Calculated properties

crystal & space group & case & theory & remark & result & experiment \\
\hline
Co1 Mo1 Rh1 W1 & Pmmm, no. 47 & m/n superlattice, m = 1, n = 1 & HSE06 & - & theoretical band gap 0.00 eV & - \\
K6 O1 S1 Se1 & P$\bar{3}$m1, no. 164 & m/n superlattice, m = 2, n = 2 & r2SCAN & - & theoretical band gap 2.22 eV & - \\
ordered TiTa$_{0.5}$Nb$_{0.5}$Bi & P2$_1$/m, no. 11 & m/n superlattice, m = 2, n = 2 & SevenNet-0 (machine-learned potential) & - & shear modulus (Hill average) 37.19 GPa; Young's modulus (Hill average) 100.0 GPa; Poisson's ratio (Hill average) 0.345; longitudinal speed of sound in a polycrystal 3.812 km/s; transverse speed of sound in a polycrystal 1.854 km/s; elastic Debye temperature 227.9 K & - \\
Hf1 Sn1 Te4 & P3m1, no. 156 & m/n superlattice, m = 2, n = 2 & HSE06 & doubtful: it includes the strain energy of another functional's geometry & energy of formation -0.53 eV/atom & - \\
Al1 Mn1 V2 & P4$_2$/mmc, no. 131 & - & PBEsol & - & energy of formation -0.23 eV/atom & - \\
Co1 In4 Rh1 & Pmmm, no. 47 & m/n superlattice, m = 1, n = 1 & WC & - & density of states within about 0.4 eV of the Fermi level 0.599 states/eV per atom & - \\
D0a Cu$_3$Ti & - & - & LDA & - & density of states within about 0.4 eV of the Fermi level 0.600 states/eV per atom & - \\
Ca1 Cd1 O6 Si2 & P4/mmm, no. 123 & m/n superlattice, m = 2, n = 2 & PBEsol & - & energy of formation -2.43 eV/atom & - \\
Hf4C2TeSe & R3m & 1 + 1 superlattice & HSE06 & - & theoretical band gap 0.00 eV & - \\
zeta-phase Ta$_4$C$_3$ & - & - & r2SCAN & - & energy of formation -0.76 eV/atom & - \\
Au1 Cd1 Ti2 & P2$_1$/m, no. 11 & m/n superlattice, m = 2, n = 2 & BLYP & doubtful: the average over energy may be far from the value at the Fermi level itself, and can even change the other way & density of states within about 0.4 eV of the Fermi level 0.882 states/eV per atom & - \\
Au2InSn & P-6m2 & 1 + 1 superlattice & r2SCAN & - & energy of formation -0.22 eV/atom & - \\
Au2 Ga1 & Pnma, no. 62 & - & PET-OMat-S (machine-learned potential) & doubtful: the cells may differ in a second way, such as a distortion that only some of them made, so their differences needn't come from the stated change & volume 18.0 Å³/atom & Au2 Ga1 (Cmc21): volume = 16.81 Å³/atom (diffraction) \\
Al1 Re1 Si1 & P4/nmm, no. 129 & - & RPA@r²SCAN & - & energy of formation -0.49 eV/atom & - \\
Cl1 Pr1 S1 & P4/nmm, no. 129 & - & M06-SX & - & net moment 0.67 μB/atom & - \\
HfSnPb & Amm2 & 1 + 1 superlattice & r2SCAN & - & mean distance from Pb to its 12 nearest neighbours 3.269 Å & - \\
Al1 Nb6 Sb1 & Pm$\bar{3}$, no. 200 & m/n superlattice, m = 1, n = 1 & OFR2 & - & density of states within about 0.4 eV of the Fermi level 1.089 states/eV per atom & - \\
ordered Zr$_{0.5}$Ti$_{0.5}$Al$_3$ & P4/nmm, no. 129 & m/n superlattice, m = 2, n = 2 & EAM (force field) & - & volume 17.7 Å³/atom & - \\
ordered InTe$_{0.5}$Se$_{0.5}$ & R3m, no. 160 & - & PET-OMat-S (machine-learned potential) & - & elastic constant C44 13.94 GPa; highest zone-centre vibration of the computed cell 139.7 cm⁻¹; Poisson's ratio (Hill average) 0.328; longitudinal speed of sound in a polycrystal 2.939 km/s; transverse speed of sound in a polycrystal 1.488 km/s; elastic Debye temperature 160.9 K & - \\
Co3 Nb2 Ru1 & R$\bar{3}$m, no. 166 & - & r2SCAN & - & density of states within about 0.4 eV of the Fermi level 1.365 states/eV per atom & - \\
Ga1 Ir1 V6 & Pm$\bar{3}$, no. 200 & m/n superlattice, m = 1, n = 1 & MACE-MPA-0 (machine-learned potential) & - & shear modulus (Hill average) 78.83 GPa; Young's modulus (Hill average) 205.6 GPa; highest zone-centre vibration of the computed cell 185.3 cm⁻¹; Poisson's ratio (Hill average) 0.304; longitudinal speed of sound in a polycrystal 5.678 km/s; transverse speed of sound in a polycrystal 3.013 km/s & - \\
Sr3Zn & P4/mmm & - & SevenNet-l3i5 (machine-learned potential) & - & energy of formation -0.10 eV/atom & - \\
Al2 Nb1 O8 V1 & F$\bar{4}$3m, no. 216 & m/n superlattice, m = 1, n = 1 & MS2 & - & hole mass (harmonic mean over directions) 1.571 m_e & - \\
Ti5V & P-62m & - & SevenNet-0 (machine-learned potential) & - & energy of formation 0.03 eV/atom & - \\
PdAuIn3 & P2/m & 1 + 1 superlattice & r2SCAN & - & density 10.15 g/cm³; mean distance to the nearest neighbour 2.761 Å; lattice constant a 5.635 Å; lattice constant b 4.619 Å; lattice constant c 8.143 Å; β of the conventional cell 90.99 ° & - \\
Fe1 Mn3 Nb4 & Pmmm, no. 47 & - & r2SCAN & - & net moment 0.15 μB/atom & - \\
ordered BaAl$_{0.5}$Ga$_{0.5}$SnH & P3m1, no. 156 & m/n superlattice, m = 2, n = 2 & r2SCAN & - & volume 24.3 Å³/atom & - \\
Co1 Ni3 S4 & P$\bar{4}$3m, no. 215 & - & PBEsol & - & bulk modulus 61 GPa & - \\
Mo1 Nb1 S8 Ta1 Zr1 & Cm, no. 8 & m/n superlattice, m = 1, n = 1 & r²SCAN+D3(BJ) & - & density of states within about 0.4 eV of the Fermi level 0.494 states/eV per atom & - \\
Co1 Pd1 Si2 & Pmn2$_1$, no. 31 & m/n superlattice, m = 2, n = 2 & HSE12 & - & volume 12.8 Å³/atom & - \\
A15 Mo3Ge & Pm-3n & - & RPA@r²SCAN & - & energy of formation -0.17 eV/atom & formation enthalpy = -21 kJ/mol, or -0.0544 eV/atom \\
AlB2-type ZrB2 & P6/mmm & - & r2SCAN & - & energy of formation -1.07 eV/atom & formation enthalpy = -324 kJ/mol, or -1.119 eV/atom (298 K) \\